Compound & Space group & System & Theory & Remark & Result & experiment \\
\hline
ZrTi5O2 & Imm2 & - & r²SCAN & doubtful: the cells may differ in a second way, such as a distortion that only some of them made, so their differences needn't come from the stated change & ΔH_f -1.53 eV atom⁻¹ & - \\
B₄PAsSb₂ & I4̄2m & +1.5% isotropic strain within the (001) plane & DFT-LDA & - & calculated minimum direct energy gap 0.743 eV & - \\
Zr₂HfCN₂ & I4mm & - & optB88-vdW & - & DOS within ~0.2 eV of E_F 0.266 states/eV per atom & - \\
InSbO₃ & R3m & - & GGA-PBEsol & - & directionally averaged hole effective mass (harmonic mean) 1.887 m0; Hill-averaged shear modulus G_H 25.37 GPa; Young's modulus E in the Hill approximation 68.81 GPa; C11 158.4 GPa; C12 100.2 GPa & - \\
4H-Ag & - & -2.4% [112̄0] uniaxial strain & r²SCAN+D3(BJ) & - & cell volume per atom 16.8 A^3/atom & unstrained Ag (P63/mmc): volume 18.04 Å³/atom (diffraction) \\
BaMgAg2Ga & Imm2 & - & GGA-PBEsol & - & DOS within ~0.2 eV of E_F 0.626 states/eV per atom; Drude plasma energy ħω_p averaged over directions 4.478 eV; orientation-averaged ρλ product 14.83 10⁻¹⁶ Ω m² & - \\
Ir₃Cr & Pm3̄m & -1.5% isotropic strain within the (110) plane & LDA (VWN) & - & DOS within ~0.2 eV of E_F 0.742 states/eV per atom; avg. Fermi velocity v_F 5.432 10⁵ m/s; spin polarization P close to the Fermi level 37.98 %; largest on-site spin moment 1.422 μ_B & - \\
Ga₄HgAs₄S & R3m & - & SCAN & doubtful: it includes the strain energy of another functional's geometry & ΔH_f -0.36 eV atom⁻¹ & - \\
KNO₂ & Imm2 & - & r²SCAN & - & softest optical mode frequency at q = 0 (negative if unstable) 92.38 cm-1 & - \\
RuW₂Ta & F4̄3m & - & GGA-PBEsol & - & softest optical mode frequency at q = 0 (negative if unstable) 134.1 cm-1; electronic mean free path ℓ at room temperature 3.528 nm & - \\
RuWHf₂ & P4/mmm & - & GGA-PBEsol & - & orientation-averaged ρλ product 7.302 10⁻¹⁶ Ω m²; resistivity–mean free path product in the basal plane 6.727 10⁻¹⁶ Ω m²; out-of-plane (c-axis) ρλ product 8.809 10⁻¹⁶ Ω m²; VRH Poisson's ratio 0.309; longitudinal sound velocity v_l (polycrystalline) 4.529 km s⁻¹; aggregate shear-wave velocity V_S 2.382 km s⁻¹ & - \\
2H-AlAuO₂ & P6₃/mmc & - & PET-OMAD-S (machine-learned potential) & - & Hill-averaged shear modulus G_H 81.44 GPa; Young's modulus E in the Hill approximation 213.2 GPa; C11 309.5 GPa; C12 97.72 GPa; C13 102.6 GPa; C33 483.1 GPa & - \\
Al3B2P3N2 & R3m & - & HSE & - & calculated band gap 0.00 eV & - \\
Hf₂N₂O & C2/m & - & r²SCAN & - & ΔH_f -2.39 eV atom⁻¹ & - \\
MnTa₂ & P2₁/m & - & MACE-MPA-0 (machine-learned potential) & - & softest optical mode frequency at q = 0 (negative if unstable) 62.54 cm-1 & - \\
Ca₂BaI₅Br & Cm & - & r²SCAN & - & one-third of the trace of the high-frequency dielectric tensor 3.297; direction-averaged n(0) 1.816 & - \\